Calculated properties

AlCuRu4Mo2 [R-3m], neutral Mo on the Ru site (Mo_{Ru}) (8-fold site), simulation box of 32 atoms
functional: HSE06
density of states within about 0.4 eV of the Fermi level: 0.265 states/eV per atom

GaKSe2 [C2/c]
functional: PBEsol
formation energy: -0.91 eV per atom

Ba4P2O(110) surface [Cmce], film thickness 6.5 Å
functional: HSE06
surface energy: 0.45 J/m²

CoRuSrO6 [P312], neutral interstitial Sr (Sr_{i}), simulation box of 27 atoms
functional: TM
net spin moment of the cell: 3 μB
largest spin moment on one atom: 1.571 μB

PtEuGe3(100) surface [I4mm], film thickness 8.9 Å
functional: HSE06
work function: 4.30 eV

SnZnCu14 [Amm2], neutral Cu vacancy (V_{Cu}) (site 5 of 7), 48 atoms per supercell, pure elements as reference
functional: HSE06
remark: doubtful: it includes the strain energy of another functional's geometry
formation energy: 1.11 eV

Mo2W3Nb4(10-10) surface [P-3m1], film thickness 7.8 Å
functional: HSE06
remark: doubtful
density of states within about 0.2 eV of the Fermi level: 0.700 states/eV per atom

FeZr5Sb3 [P63/mcm], Ni at the Fe position (Ni_{Fe}), substituted fraction x = 1/4
functional: SevenNet-l3i5 (machine-learned potential)
substitution energy: -0.70 eV

ScKS2 [R-3m], P at the S position (P_{S}), substituted fraction x = 1/14
functional: DD-RSH-CAM
computed gap between filled and empty levels: 1.452 eV
net spin moment of the cell: 1 μB
largest spin moment on one atom: 0.513 μB

AlAs(110) surface, film thickness 12.1 Å
functional: PBEsol
computed smallest direct gap: 1.486 eV
measured: bulk AlAs (zinc blende, F-43m): smallest direct gap 2.9 eV (photoresponse of surface barrier contact)

Zn4Ag2Ba3 [C2/m]
functional: PET-OMAD-S (machine-learned potential)
shear modulus (Hill average): 13.00 GPa
Young's modulus (Hill average): 34.60 GPa
Poisson's ratio (Hill average): 0.331
longitudinal speed of sound in a polycrystal: 2.937 km/s
transverse speed of sound in a polycrystal: 1.476 km/s
elastic Debye temperature: 163.3 K

In2ZnLaMg [I-4m2]
functional: MS0
density of states within about 0.2 eV of the Fermi level: 0.277 states/eV per atom

MgZn7O8 [I-42m]
functional: r2SCAN
computed widest gap near the Fermi level: 1.449 eV
computed gap between filled and empty levels: 1.449 eV

Sr2CaNi7B2 [C2/m], Cu substituting for Ni (6-fold site), 1 in 21
functional: BEEF-vdW
density of states within about 0.4 eV of the Fermi level: 0.375 states/eV per atom

ZnLaCa(110) surface [I4mm], film thickness 5.1 Å
functional: SG4
density of states within about 0.2 eV of the Fermi level: 1.359 states/eV per atom

Bi4As2S3 [P-3m1], neutral As on the Bi site (As_{Bi}) (3-fold site), 36 atoms per supercell, pure elements as reference
functional: r2SCAN+D3(BJ)
formation energy: 0.82 eV

ZrCu4S4(001) surface [I-42m], film thickness 10.7 Å
functional: PBEsol
surface energy: 0.24 J/m²

Rh4Cr3Mo(100) surface [I4/mmm], film thickness 7.5 Å
functional: LDA
remark: not the ground state; doubtful
computed band gap: 0.00 eV

Ag2Pd5(100) surface [C2/c], film thickness 12.3 Å
functional: r2SCAN+rVV10
surface energy: 2.11 J/m²

ordered Ca2NCl0.5I0.5(11-20) surface [R-3m], film thickness 9.2 Å
functional: PBEsol
ionization energy: 3.29 eV

Sc4Ge2O [I4/mmm], (100) surface, 8.3 Å film
functional: LDA
work function: 3.25 eV

CaSO4 [P6422], V substituting for S, 1 in 6
functional: r2SCAN
substitution energy: -0.31 eV

WTa2Zr2C5(100) surface [C2/m], film thickness 18.4 Å
functional: HSE06
computed band gap: 0.00 eV

Se18S8I [P1], near pair
functional: r2SCAN+D3(BJ)
shortest distance between the two I atoms: 4.475 Å

NiNaO2(010) surface [P21/c], film thickness 4.5 Å
functional: r2SCAN
computed band gap: 0.16 eV

CaAg6In6 [C2/m], Cd substituting for Ag (site 1 of 2), 1 in 12
functional: N12
density of states within about 0.4 eV of the Fermi level: 0.336 states/eV per atom

SnHgS(11-20) surface [P3m1], film thickness 9.9 Å
functional: HSE06
computed band gap: 1.48 eV

Hf2Nb3TiC6 [C2/m]
functional: r2SCAN
shortest distance between two atoms: 2.196 Å

PdBaSi3(100) surface [I4mm], film thickness 6.6 Å
functional: r2SCAN
mean distance to the nearest neighbour: 2.628 Å
distance between the film's outermost nuclei: 4.731 Å
shortest distance between two atoms: 2.375 Å

ζ-Fe2N-type CV2(001) surface, film thickness 12.5 Å
functional: r2SCAN+D3(BJ)
density of states within about 0.2 eV of the Fermi level: 0.418 states/eV per atom

Al3B5N5P3 [Cm], two-dimensional structure, 2 monolayers
functional: optB88-vdW
remark: doubtful: the cell may not be fully relaxed
electron affinity: 4.33 eV

SnZnCu2S4 [I-42m], Mn at the Cu position (Mn_{Cu}), dopant: Mn, 12.5%
functional: PBEsol
remark: doubtful: the moment doesn't fit the electron count, so bands are partly filled on this k-mesh
net spin moment of the cell: 4.446 μB
largest spin moment on one atom: 3.746 μB